{"compound": "hexagonal Rh5B4", "space_group": "No. 194", "method": "PBEsol", "formation energy per atom [eV per atom]": -0.40}
{"compound": "rhombohedral Li2Mg2CO", "space_group": "No. 160", "method": "PBE", "formation energy per atom [eV per atom]": -0.64}
{"compound": "monoclinic Li4SiCS6", "space_group": "No. 5", "method": "PBEsol", "formation energy per atom [eV per atom]": -0.71}
{"compound": "trigonal AlLuO3", "space_group": "No. 156", "method": "MS2", "remark": "doubtful: it includes the strain energy of another functional's geometry", "formation energy per atom [eV per atom]": -3.30}
{"compound": "tetragonal Mg3ZrHf2O9", "space_group": "No. 123", "method": "SevenNet-0 (machine-learned potential)", "formation energy per atom [eV per atom]": -2.58}
{"compound": "orthorhombic Al3PAs2", "space_group": "No. 44", "method": "SCAN", "remark": "doubtful: it includes the strain energy of another functional's geometry", "formation energy per atom [eV per atom]": -0.65}
{"compound": "monoclinic YSc6InN8", "space_group": "No. 12", "method": "SevenNet-0 (machine-learned potential)", "formation energy per atom [eV per atom]": -1.64}
{"compound": "trigonal In2ZnSnO4", "space_group": "No. 164", "method": "MACE-MPA-0 (machine-learned potential)", "remark": "doubtful: it relaxed to a cell whose proportions differ from the given one's by over 8%", "formation energy per atom [eV per atom]": -1.21}
{"compound": "tetragonal Ti2Ga3", "space_group": "No. 83", "method": "PET-OMat-S (machine-learned potential)", "formation energy per atom [eV per atom]": -0.46}
{"compound": "rhombohedral LuScPCl", "space_group": "No. 160", "method": "SevenNet-0 (machine-learned potential)", "formation energy per atom [eV per atom]": -1.55}
{"compound": "tetragonal ordered Hf0.5Zr0.5SiO4", "space_group": "No. 119", "method": "LDA", "remark": "doubtful: it includes the strain energy of another functional's geometry", "formation energy per atom [eV per atom]": -3.58}
{"compound": "orthorhombic Li7Sn2", "space_group": "No. 65", "method": "rev-vdW-DF2", "formation energy per atom [eV per atom]": -0.36, "expt.": "formation enthalpy = -366.3 kJ/mol (powder, 298 K)"}
{"compound": "tetragonal Na3NbO8", "space_group": "No. 121", "method": "SevenNet-l3i5 (machine-learned potential)", "formation energy per atom [eV per atom]": -1.29}
{"compound": "monoclinic ordered PtGe0.5Si0.5", "space_group": "No. 11", "method": "r2SCAN", "remark": "doubtful: it includes the strain energy of another functional's geometry", "formation energy per atom [eV per atom]": -0.59}
{"compound": "trigonal Mo2Fe2NiSi4", "space_group": "No. 156", "method": "PBEsol", "formation energy per atom [eV per atom]": -0.16}
{"compound": "monoclinic B6N5As", "space_group": "No. 8", "method": "r2SCAN", "formation energy per atom [eV per atom]": -0.61}
{"compound": "Co2Si-type Ni2Ge", "method": "PET-OMat-S (machine-learned potential)", "formation energy per atom [eV per atom]": -0.30, "expt.": "formation enthalpy = -26.3 kcal/mol (298 K)"}
{"compound": "orthorhombic SiCO4", "space_group": "No. 65", "method": "PBEsol+D3(BJ)-ATM", "formation energy per atom [eV per atom]": -1.07}
{"compound": "hexagonal Mn2PBr", "space_group": "No. 187", "method": "PBE", "remark": "doubtful: it includes the strain energy of another functional's geometry", "formation energy per atom [eV per atom]": 0.06}
{"compound": "rhombohedral TiTaSi2", "space_group": "No. 166", "method": "PET-MAD-S 1.6 (machine-learned potential)", "formation energy per atom [eV per atom]": -0.31}
{"compound": "monoclinic TiZr5N6", "space_group": "No. 12", "method": "PBE", "formation energy per atom [eV per atom]": -1.73}
{"compound": "tetragonal RuO2", "space_group": "No. 141", "method": "PBEsol", "formation energy per atom [eV per atom]": -0.94, "expt.": "RuO2 (P42/mnm): formation enthalpy = -313.5 kJ/mol (298.15 K, solid-electrolyte emf with measured heat capacities)"}
{"compound": "Sr3Cr2O6", "space_group": "R-3c", "method": "PBE+U", "formation energy per atom [eV per atom]": -2.79}
{"compound": "trigonal ordered In0.875Ga0.125Te0.125Se0.875", "space_group": "No. 156", "method": "PBE+D3", "remark": "doubtful: it includes the strain energy of another functional's geometry", "formation energy per atom [eV per atom]": -0.52}